crystal; symmetry; case; observed; method; remark; result
CaF2-type nickel disilicide; -; ε_biax = +0.75% in the (110) plane; -; LDA; without LO-TO splitting; top zone-centre optical mode 344 1/cm
Ti₄AlN₂S; P6̄m2, hexagonal; -; -; rSCAN; -; average DOS within approximately ±0.2 eV of the Fermi level 0.486 states/eV per atom
Li₂ThSnSe₄; P2/m, monoclinic; -; -; PET-MAD-S 1.6 (machine-learned potential); -; E_form -1.40 eV atom⁻¹
Zn2InNO2; Cmc21; -; -; HSE06; -; calculated band gap E_g 1.68 eV
inverse Heusler Fe2CoSi; F-43m; +1.5% biaxial strain in the (001) plane, other dimensions held; -; HSE06; -; calculated band gap E_g 0.00 eV
YHfPt₄Al₂; P6̄m2, hexagonal; -; -; r2SCAN; -; calculated band gap E_g 0.00 eV
NiCuGa; Amm2, orthorhombic; -; -; HSE06; doubtful: the k-mesh, or the interpolation on it, may be too coarse; average DOS within approximately ±0.2 eV of the Fermi level 0.304 states/eV per atom
4Hb-TaS2; P63/mmc; -0.75% biaxial strain in the (11-20) plane; unstrained TaS2 (Fmm2): volume = 35.06 Å³/atom (diffraction); rVV10; -; average volume per atom 19.5 Å³ per atom
Pb₄C₃Ge; I4̄2m, tetragonal; -; -; PBEsol; without LO-TO splitting; top zone-centre optical mode 490 1/cm
Ga2AlTe3; C2/m; -2.4% uniaxial strain along [010]; -; PET-OMat-S+D3(BJ) (machine-learned potential); -; "strain energy per atom 3.608 meV per atom; stress along the uniaxial loading direction (positive for tension) -1.627 GPa"
Se₂S; C2, monoclinic; ε_biax = +0.5% in the (010) plane; -; rVV10; doubtful: it relaxed to a cell whose proportions differ from the given one's by over 8%; frequency of the lowest Γ-point optical mode (negative values denote imaginary frequencies) 117.7 1/cm
Nb2Ru; Fmmm; -; -; HSE06; -; average volume per atom 16.3 Å³ per atom
AgCu₂Pt; I4̄m2, tetragonal; -; -; PET-OMat-S (machine-learned potential); -; frequency of the lowest Γ-point optical mode (negative values denote imaginary frequencies) 124.2 1/cm
GeSe₂ (germanium diselenide); R3̄m, rhombohedral; -; GeSe2 (amorphous): density = 4.22 g/cm³; rVV10; -; "crystallographic density D_x 5.445 g/cm3; average nearest-neighbor distance ⟨d_NN⟩ 2.643 Å; lattice parameter along the a axis 3.730 Å; cell length c 17.50 Å; average of the 6 shortest interatomic distances from the Ge site 2.643 Å"
Cu₂GeSSe₂; Cmc2₁, orthorhombic; ε_biax = +1.2% in the (010) plane; -; r2SCAN; without LO-TO splitting; top zone-centre optical mode 318 1/cm
Si₅C; P6̄m2, hexagonal; -2% strain applied along the [11̄00] axis; -; r2SCAN; -; "average DOS within approximately ±0.4 eV of the Fermi level 0.110 states/eV per atom; strain energy per atom 3.146 meV per atom; stress along the uniaxial loading direction (positive for tension) -3.156 GPa"